## Ga3B3As4Sb2 in P3m1, trigonal, -3.6% biaxial strain in the (0001) plane, other dimensions held
PET-MAD-S 1.6 (machine-learned potential) results
strain energy E_s: 31.37 meV/atom
average in-plane stress (σ_xx + σ_yy)/2 (tensile > 0): -7.779 GPa

## WRh2Co in Ama2
r²SCAN results
computed band gap: 0.0 eV

## Cu3AsTe4 in I-42m, tetragonal, +1.5% shear strain between [110] and [001]
optB88-vdW results
density of states N(E) averaged over approximately E_F ± 0.2 eV: 0.494 states/eV per atom
strain energy E_s: 0.294 meV/atom
shear stress: 0.323 GPa

## Pb4Sn2Se5Te in P3m1, trigonal, at 4 GPa
HSE06 results
remark: doubtful: the k-mesh, or the interpolation on it, may be too coarse
atomic volume: 28 Å^3/atom

## MnAl2B2 in P4/mbm, tetragonal
HSE06 results
remark: doubtful
formation energy per atom: 0.0 eV per atom

## Mg3Hg4Se2Te5 in R3m, rhombohedral, at 6 GPa
HSE06 results
computed band gap: 0.8 eV

## YRu2NiGa4 in R-3m, rhombohedral
r²SCAN+rVV10 results
atomic volume: 16 Å^3/atom

## Mg4Cd4Te3SSe4 in P1
MN12-SX results
computed minimum direct energy gap: 0.964 eV

## lanthanum orthotantalate in Cmc21, orthorhombic, -3% uniaxial strain along [100]
GGA-PBEsol results
strain energy E_s: 12.32 meV/atom
uniaxial stress (tension positive): -9.197 GPa

## bismuth orthoarsenate in I41/amd, tetragonal
LC-ωPBE results
optical absorption threshold at 10 per micron: 10.01 eV
spectral reflectance at 589 nm: 7.229 %
index of refraction n for 589 nm light: 1.736
extinction coefficient κ (λ = 589 nm): 0.000
index of refraction n for 193 nm light: 1.869
extinction coefficient κ (λ = 193 nm): 0.000
lab value: BiAsO4 (β, I41/a): refractive index = 2.2 (at 589 nm, only one index listed)

## 1T-niobium(IV) sulfide in P-3m1, trigonal
r²SCAN results
remark: doubtful: it includes the strain energy of another functional's geometry
formation energy per atom: -1.2 eV per atom
lab value: NbS2 (phase not stated): formation enthalpy = -356 kJ/mol (298.15 K)

## Ga2AlAs2Sb in P3m1
GAM results
atomic volume: 27 Å^3/atom

## NiAs-type beryllium telluride, at 20 GPa
HSE03 results
computed band gap: 0.0 eV
lab value: BeTe (F-43m) at ambient pressure: band gap = 2.8 eV (indirect)

## Sn4SbAs2 in Ama2, orthorhombic
GGA-PBEsol results
ρ: 5.996 g/cc
mean nearest-neighbor separation: 2.737 angstrom
unit cell dimension a: 8.288 angstrom
b: 8.320 angstrom
unit-cell edge length c: 11.99 angstrom

## C16H11ClO in P1, triclinic, +2.25% uniaxial strain along [010]
PET-OMat-S+D3(BJ) (machine-learned potential) results
strain energy E_s: 0.165 meV/atom
uniaxial stress (tension positive): 0.159 GPa

## GaAl3BAs5 in R3m, R3m order with 29% unlike pairs
GGA-PBEsol results
atomic volume: 21 Å^3/atom

## Fe4CoSn2 in R-3m, rhombohedral, at 6 GPa
r²SCAN results
relative change in volume ΔV/V_0: -3.960 %

## PbZnTe2 in I-42d, tetragonal
PET-OMAD-S (machine-learned potential) results
formation energy per atom: -0.2 eV per atom

## WNb in Cmmm, orthorhombic
r²SCAN results
formation energy per atom: 0.0 eV per atom

## MgAgGaTe3 in Cm, monoclinic
HSE06 results
computed band gap: 1.0 eV

## CuAgAl2S2Te2 in P1, triclinic, P1 order with 58% unlike pairs
MACE-MPA-0 (machine-learned potential) results
atomic volume: 25 Å^3/atom

## MnGe2SSe2 in Imm2, orthorhombic
r²SCAN results
formation energy per atom: -0.4 eV per atom

## Nb3Mo3PbGe in R3
PET-OMAD-S (machine-learned potential) results
K_0: 187 GPa

## MoCo2Cu in I4/mmm, tetragonal
GGA-PBEsol results
atomic volume: 11 Å^3/atom

## Sr2Al2Te5 in P-3m1, trigonal, on the lattice of Ca2Al2Te5
HSE12s results
computed band gap: 1.0 eV

## Rh4P4Se3S in R3, rhombohedral
SCAN results
hole conductivity effective mass (directional harmonic mean): 0.383 m_e

## Zr2Ti2Si3 in C2/m, monoclinic
PET-OMat-S (machine-learned potential) results
lowest zone-center optical phonon frequency (negative if imaginary): 123.1 cm-1

## delafossite ScCuO2 in R-3m, rhombohedral, +1.5% biaxial strain in the (11-20) plane
r²SCAN results
computed band gap: 2.4 eV
lab value: unstrained ScCuO2 (3-layer polytype, R-3m): optical gap = 3.88 eV (powder, UV-vis absorption spectra)

## AgSc2AsSe2 in I-4m2, tetragonal
r²SCAN results
computed band gap: 1.3 eV

## NaH2I in P21/m, monoclinic
r²SCAN+D3(BJ) results
remark: doubtful
hole conductivity effective mass (directional harmonic mean): 1.288 m_e

## Cd2Ga2O5 in R3m, rhombohedral
r²SCAN results
atomic volume: 13 Å^3/atom

## Ti2Pd3NiGe3 in Amm2, orthorhombic, -1.5% biaxial strain in the (001) plane
r²SCAN results
atomic volume: 15 Å^3/atom